Within r2SCAN+rVV10, layered hexagonal (held flat) AlN with In on 33.3% of the cation sites (clamped to the wurtzite phase's (0001) plane at -3% biaxial strain, one quasi-random Al32In16N48 cell) (remark: not checked against measurements) is found to have an a-axis lattice parameter of 3.144 Å and a c-axis lattice constant of 5.758 Å.

wurtzite-structure Al<sub>0.83</sub>Sc<sub>0.17</sub>N with 2.08% of its cation sites occupied by In (zero external stress, random alloy modelled by one Al<sub>39</sub>Sc<sub>8</sub>InN<sub>48</sub> SQS) was studied in HSE06 (remark: not checked against measurements), where its a-axis lattice parameter equals 3.187 Å and its c-axis lattice constant equals 5.022 Å.

wurtzite-structure AlN with 16.7% of its cation sites occupied by Y ((0001) growth plane, +3% biaxial strain, disorder represented by a single quasi-random Al<sub>40</sub>Y<sub>8</sub>N<sub>48</sub> supercell) was studied in r2SCAN (remark: not checked against measurements), where its a-axis lattice parameter equals 3.325 Å and its c-axis lattice constant equals 4.959 Å.

Within r2SCAN, wurtzite Ga0.75Sc0.25N with Al on 50% of the cation sites (stress-free, one quasi-random Al24Sc12Ga12N48 cell) is found to have an a-axis lattice parameter of 3.240 Å and a c-axis lattice constant of 5.077 Å.

polar orthorhombic (Pca21) HfO2 with Be on 6.25% of the cation sites and compensating vacancies on 3.12% of the O sites (stress-free, one quasi-random Hf30Be2O62 cell) was studied in HSE06 (remark: not checked against measurements), where its a-axis lattice parameter equals 5.228 Å, its b equals 5.045 Å and its c-axis lattice constant equals 5.065 Å.

Ca-V co-doped wurtzite AlN with 33.3% Ca and 16.7% V on the cation sites (zero external stress, random alloy modelled by one Al<sub>24</sub>Ca<sub>16</sub>V<sub>8</sub>N<sub>48</sub> SQS) was studied in LDA (remark: not checked against measurements), where its a-axis lattice parameter equals 3.292 Å and its c-axis lattice constant equals 5.269 Å.

Within PBEsol, wurtzite Al0.83Sc0.17N with compensating vacancies on 2.08% of the cation sites and compensating vacancies on 2.08% of the N sites (stress-free, one quasi-random Al39Sc8N47 cell) is found to have an a-axis lattice parameter of 3.193 Å and a c-axis lattice constant of 4.995 Å.

rocksalt-structured Al<sub>0.83</sub>Sc<sub>0.17</sub>N with substitutional Gd at a cation fraction of 8.33% (zero external stress, random alloy modelled by one Al<sub>36</sub>Sc<sub>8</sub>Gd<sub>4</sub>N<sub>48</sub> SQS) was studied in r2SCAN+rVV10 (remark: not checked against measurements), where its a-axis lattice parameter equals 4.233 Å.

Within r2SCAN, Ge<sub>3</sub>LaOs [I4mm, no. 107] is found to have an a-axis length of 4.452 Å and a c lattice constant of 10.181 Å.

a rock-salt MgO supercell with 6 of its 16 Mg atoms replaced by Be (lowest-energy configuration found, zero stress, space group P1, pseudocubic axes with a ≤ b ≤ c) was studied in LDA (remark: not checked against measurements; the rock-salt cell is probably only metastable; the rock-salt cell is far from its ideal form), where its cell length a equals 4.157 Å, its lattice constant b equals 4.165 Å, its c lattice parameter equals 4.324 Å, its V/f.u. equals 18.55 Å3 and its largest departure of a unit-cell angle from 90° equals 7.6 degrees.

Within LDA, GaN, layered hexagonal, buckling suppressed by constraint, La dopant on 8.33% of cation sites (epitaxially strained to the (0001) plane of the wurtzite phase at -2% biaxial strain, single Ga<sub>44</sub>La<sub>4</sub>N<sub>48</sub> SQS) (remark: not checked against measurements) is found to have an a-axis lattice parameter of 3.158 Å and a c-axis lattice constant of 5.753 Å.

Within HSE06, Na-In co-doped wurtzite ZnO with 8.33% Na and 8.33% In on the cation sites (zero external stress, random alloy modelled by one Zn<sub>40</sub>Na<sub>4</sub>In<sub>4</sub>O<sub>48</sub> SQS) (remark: not checked against measurements) is found to have an a-axis lattice parameter of 3.310 Å and a c-axis lattice constant of 5.255 Å.

Within r2SCAN, CRe<sub>2</sub> [P6<sub>3</sub>/mmc, no. 194] is found to have an a-axis length of 2.8464 Å and a c lattice constant of 9.8447 Å. When it is measured, a = 2.842, c = 9.858 Å (powder XRD).

Within r2SCAN, layered hexagonal (held flat) AlN with In on 16.7% of the cation sites (clamped to the wurtzite phase's (0001) plane at +3% biaxial strain, one quasi-random Al40In8N48 cell) (remark: not checked against measurements) is found to have an a-axis lattice parameter of 3.272 Å and a c-axis lattice constant of 4.478 Å.

Within r2SCAN, C14 Laves phase BaNa<sub>2</sub> (remark: a lower, magnetic state may exist) is found to have an a-axis length of 7.393 Å and a c lattice constant of 11.936 Å. As measured, it has a = 7.393, c = 11.999 Å (diffraction).

AlB2-type YB2 [P6/mmm] was studied in PBEsol, where its a-axis length equals 3.272 Å and its c lattice constant equals 3.827 Å. Experiment gives it a = 3.298, c = 3.843 Å (hexagonal).